HfSi2Ge3 (space group I-4m2) | MACE-MPA-0 (machine-learned potential) (remark: doubtful: it relaxed to a cell whose proportions differ from the given one's by over 8%) | bulk elastic modulus: 61 GPa
HfSnSe4 (space group No. 31), at 20 GPa | DFT (PBE) | calculated energy band gap: 0.00 eV
Al4AsSb3 (space group No. 160) | SevenNet-0 (machine-learned potential) | bulk elastic modulus: 52 GPa
ZnSnO3 (zinc tin trioxide) (space group No. 155) | DFT (PBE) | electron effective mass: 0.18 mₑ
Zn7S4Se3 (space group No. 160), biaxial ε∥ = +1.2%, (0001) plane | DFT (PBEsol) | lattice parameter a: 3.920 Å | c lattice constant: 65.97 Å | density ρ: 4.669 g/cc | nearest-neighbor distance averaged over all atoms: 2.362 Å | d_min(Se–first shell): 2.419 Å | maximum distance from Se to its first-shell neighbors: 2.444 Å
TiNbN2 (space group C2/m) | MACE-MPA-0 (machine-learned potential) | bulk elastic modulus: 282 GPa
Heusler ScAg2In | DFT (PBE) | DOS within ~0.2 eV of EF: 0.410 states/eV per atom | mean Fermi velocity ⟨vF⟩: 6.082 10⁵ m/s | intraband plasma frequency ωp (isotropic average): 4.547 eV | ρ × λ (directional average): 14.90 10⁻¹⁶ Ω m²
Sr2SnPbO6 (space group I4/m) | DFT (PBEsol) (remark: doubtful) | hole effective mass mh* harmonically averaged over directions: 2.453 mₑ
Zn2HfSnO6 (space group No. 14), biaxial ε∥ = -1.5%, (010) plane | MACE-MPA-0 (machine-learned potential) | V/N: 11.3 A^3/atom
TaCo (space group No. 187) | DFT (PBE) (remark: doubtful) | net magnetization: 0.44 μB per atom
Ru3Ir2Co (space group No. 164), uniaxial [0001] strain of -1.5% | DFT (r2SCAN) | net magnetization: 0.38 μB per atom
Co5PdNi4 (space group No. 156), biaxial ε∥ = -1.5%, (0001) plane | EAM (force field) | V/N: 11.3 A^3/atom
Ga3Al5As8 (space group No. 156) | DFT (LDA) | hole effective mass mh* harmonically averaged over directions: 0.199 mₑ
Fe (elemental iron) (space group No. 139) | CHGNet 0.3.0 (machine-learned potential) | V/N: 10.7 A^3/atom; vs observed: Fe (Im-3m): volume = 11.76 Å³/atom (298 K, diffraction)
ScCu2InO4 (space group No. 12) | MACE-MPA-0 (machine-learned potential) (remark: without LO-TO splitting) | highest optical phonon frequency at Γ: 635 cm⁻¹
ScTaO4 (space group Pc) | DFT (PBEsol) | ΘD (elastic): 544.5 K